PBE run on BN, C substituting for N in a sheet, 11.1% C finished: valence band maximum below the vacuum level = 5.4 eV
r2SCAN run on LaC2, (110) film, about 14 Å thick, with Ce for the outermost La finished: net spin moment = 0.1 μ_B/atom
MS2 run on Ga-I (010), slab thickness = 3.9 Å (remark: doubtful) finished: density of electronic states g(E) within roughly 0.2 eV on either side of the Fermi level = 0.367 states/eV per atom
vdW-DF run on Y2Sc3InAl2N8 [Pm] finished: hole effective mass (harmonic mean over directions) = 0.530 mₑ
PBE run on YScAlN3 (11-20) [P3m1], slab thickness = 8.0 Å finished: average nearest-neighbor distance = 2.065 Å, geometric slab thickness excluding atomic radii = 6.981 Å, shortest interatomic distance = 1.872 Å
PBEsol run on 4H-SiC, substitutional aluminum on the silicon site (site 1 of 2), 1 of 16 replaced finished: a = 3.086 Å, c lattice constant = 10.14 Å, average bond length at the dopant site (4 nearest neighbors) = 1.976 Å, relative variation of the volume per atom = 0.992 %
PBE run on stannite Cu2CdGeSe4 [I-42m], (100) surface, 11.5 Å film finished: calculated E_g^dir = 0.799 eV [expt.: bulk Cu2CdGeSe4 (α, stannite type, I-42m): band gap 1.29 eV]
rSCAN run on CaPbS2 [R-3m] (remark: doubtful: it includes the strain energy of another functional's geometry) finished: E_form = -1.5 eV atom⁻¹
PBE+D3 run on Ga2AlP3 (11-20) [P3m1], slab thickness = 7.7 Å finished: surface formation energy = 1.0 J/m2
LDA run on InGaSb2 [P3m1], (11-20) surface, 8.9 Å film finished: valence band maximum below the vacuum level = 5.0 eV
r2SCAN+SOC run on RuPb2 (100) [P42/mnm], slab thickness = 10.1 Å finished: workfunction = 3.9 eV
PBE+D3 run on double perovskite Cs2AgInF6 [Fm-3m] finished: calculated bandgap = 2.1 eV
r2SCAN run on TiAu2 (001) [I4/mmm], slab thickness = 16.9 Å (remark: doubtful: it includes the strain energy of another functional's geometry) finished: surface formation energy = 1.7 J/m2
HSEsol run on chalcopyrite CuInSe2 (110), slab thickness = 4.1 Å finished: valence band maximum below the vacuum level = 6.0 eV [expt.: CuInSe2 (I-42d): ionisation energy 5.65 eV (single crystal, (011) face, photoelectron spectroscopy)]
PBEsol run on B1 PbSe (110), slab thickness = 19.8 Å finished: valence band maximum below the vacuum level = 4.5 eV
SevenNet-l3i5 (machine-learned potential) run on Bi2O2Se [I4/mmm], neutral bismuth vacancy defect, 25-atom host supercell, chemical potentials taken from the elemental phases finished: E_form = 3.6 eV